DFT results

Sc5TaCo6 in Immm by r²SCAN => volume 15.2 Å³ per atom
Sc2NiAl4Ge2 in I4/mmm by r²SCAN => volume 16.9 Å³ per atom
FeSc2Zn in No. 123 by r²SCAN => volume 17.7 Å³ per atom
MnNiSe2 in No. 123 by r²SCAN+rVV10 => volume 17.9 Å³ per atom
NiO4TiZn in No. 74 by r²SCAN+U => volume 10.6 Å³ per atom
CaNi2Al3 in P6/mmm by r²SCAN => volume 16.1 Å³ per atom
AlGe3Tb2 in No. 62 by r²SCAN => volume 21.1 Å³ per atom
AuBiTi6 in No. 200 by r²SCAN => volume 17.5 Å³ per atom
ClIV in No. 12 by r²SCAN+U+rVV10 => volume 28.3 Å³ per atom
Ac3Cu2MnO9 in No. 164 by r²SCAN+U => volume 12.1 Å³ per atom
FFrO3S in No. 14 by r²SCAN => volume 19.8 Å³ per atom
GeIr2Zn in No. 123 by r²SCAN => volume 13.8 Å³ per atom
MoPt2-type CrNi2 in Immm by r²SCAN => volume 11.1 Å³ per atom
Br4I2PuRb2 in No. 12 by r²SCAN+U => volume 40.6 Å³ per atom
In2La in No. 191 by r²SCAN => volume 28.3 Å³ per atom
Au2RbTl2 in No. 12 by r²SCAN => volume 29.8 Å³ per atom
Au5In2 in C2/c by r²SCAN => volume 18.8 Å³ per atom
As2Ba2Sn in No. 14 by r²SCAN+rVV10 => volume 33.2 Å³ per atom
CaGe2MgO6 in No. 15 by r²SCAN => volume 11.9 Å³ per atom
Mg4Rh5W in No. 123 by r²SCAN => volume 14.7 Å³ per atom
B4NpO12Sc3 in No. 146 by r²SCAN+U => volume 11.0 Å³ per atom
Na2LiSc3Se6 in C2/m by r²SCAN => volume 22.3 Å³ per atom
Ba4MgIr3O12 in R-3m by r²SCAN => volume 13.9 Å³ per atom
CdAlIO6 in P-31c by r²SCAN => volume 11.7 Å³ per atom
Cd2Na3S6Sb in No. 12 by r²SCAN => volume 21.2 Å³ per atom
Cl6LiPuSr in No. 163 by r²SCAN+rVV10 => volume 27.4 Å³ per atom
LaMgNO in No. 26 by r²SCAN => volume 16.4 Å³ per atom
La2Pt2Y in No. 127 by r²SCAN => volume 26.1 Å³ per atom
Ag2F8FeRb in No. 2 by r²SCAN+U => volume 15.8 Å³ per atom
O13P2Te4 in No. 14 by r²SCAN+rVV10 => volume 13.7 Å³ per atom [experimental value: volume = 13.76 Å³/atom (diffraction)]
Cu11Sr in No. 141 by r²SCAN => volume 13.7 Å³ per atom
Cl2F2InRb in No. 123 by r²SCAN+rVV10 => volume 23.9 Å³ per atom